First-principles data

We ran PBEsol on Ge4TeSe3 [R3m] and found that its compression modulus is 44 GPa. In experiments on Ge4TeSe3 (alloy, P63mc), the bulk modulus is 20 GPa (synchrotron powder XRD in a diamond anvil cell). When silver chromite [Cmcm] is calculated with PBEsol, the density ρ is 6.921 g cm⁻³, the mean nearest-neighbor separation is 2.003 Å, the unit-cell edge length a is 2.962 Å, the b is 4.974 Å, the lattice parameter c is 12.50 Å and the mean distance between the silver site and the 2 closest atoms is 2.102 Å. Measurements on AgCrO2 (delafossite type, R-3m) find a density of 6.63 g/cm³. We ran vdW-DF on V2MnRu3 [P4/mmm] (remark: not the ground state) and found that its net magnetic moment μ is 0.72 μB/atom. When FeCa4 [Pm-3m] is calculated with HSE06, the net magnetic moment μ is 0.50 μB/atom.